Formula  Symmetry  System  expt.  Functional  Remark  Result
RhPtO2  R-3m  -  -  r2SCAN  -  density of states within about 0.4 eV of the Fermi level 0.129 states/eV per atom
Al$_{3}$In$_{2}$As$_{4}$Sb  I$\bar{4}$m2  point defect V$_\text{As}^{×}$ (site 1 of 2), 30-atom cell, from the pure elements  -  PBEsol  -  defect formation energy 2.97 eV
ordered AgTe$_{0.5}$S$_{1.5}$  Cc  -  volume = 22.90 Å³/atom (diffraction)  PET-MAD-S 1.6 (machine-learned potential)  -  volume 23.9 Å³/atom
SnRh$_{3}$(100) slab  I4/mmm  7.9 Å film  -  SCAN+rVV10  doubtful: it includes the strain energy of another functional's geometry  surface energy 2.10 J/m2
HgSnS$_{2}$(11$\bar{2}$0) slab  P$\bar{3}$m1  9.1 Å film  -  HSE06  -  surface energy 0.31 J/m2
Co$_{2}$FeS$_{4}$  I4$_{1}$/amd  point defect V$_\text{Co}^{×}$, 28-atom cell, from the pure elements  -  r2SCAN+rVV10  -  defect formation energy 1.77 eV
InY$_{4}$Se$_{3}$  I4/mmm  point defect H$_\text{i}^{×}$, 32-atom cell, from the pure elements  -  HSE06  doubtful: it includes the strain energy of another functional's geometry  defect formation energy 0.27 eV
TiMn$_{2}$Se$_{4}$(010) slab  Cm  3.5 Å film  -  r2SCAN  -  ionization energy 5.85 eV
ordered HgS$_{0.5}$Se$_{0.5}$(110) slab  I$\bar{4}$2d  12.7 Å film  -  PBEsol+D3(BJ)  doubtful: it includes the strain energy of another functional's geometry  surface energy 0.43 J/m2
TlRbC$_{2}$O$_{6}$  R$\bar{3}$  point defect Tl$_\text{i}^{×}$, 30-atom cell  -  r2SCAN  -  net spin moment of the cell 1 μB; largest spin moment on one atom 0.233 μB
Y$_{4}$As$_{2}$PSb  Cmmm  -  -  MS-B86bl  -  calculated band gap 0.00 eV
MnBaP$_{2}$S$_{8}$  P$\bar{3}$  -  -  LDA  -  hole mass (harmonic mean over directions) 1.099 m_e; largest spin moment on one atom 2.726 μB
VTa$_{2}$O$_{6}$  P4$_{2}$/mnm  point defect Lu$_\text{Ta}$, 1 in 8  -  OFR2  not the ground state  calculated widest gap near the Fermi level 0.242 eV; calculated gap between filled and empty levels 0.000 eV
Sr$_{2}$AsCl  R$\bar{3}$m  -  -  PBEsol  -  energy of formation -1.71 eV/atom
Al$_{3}$NiPt$_{2}$Hf$_{3}$  P$\bar{6}$2m  -  -  HSE06  -  energy of formation -1.02 eV/atom
CuCo$_{2}$Y$_{5}$  Fmmm  point defect B$_\text{i}^{×}$, 32-atom cell  -  LDA  -  density of states within about 0.4 eV of the Fermi level 1.055 states/eV per atom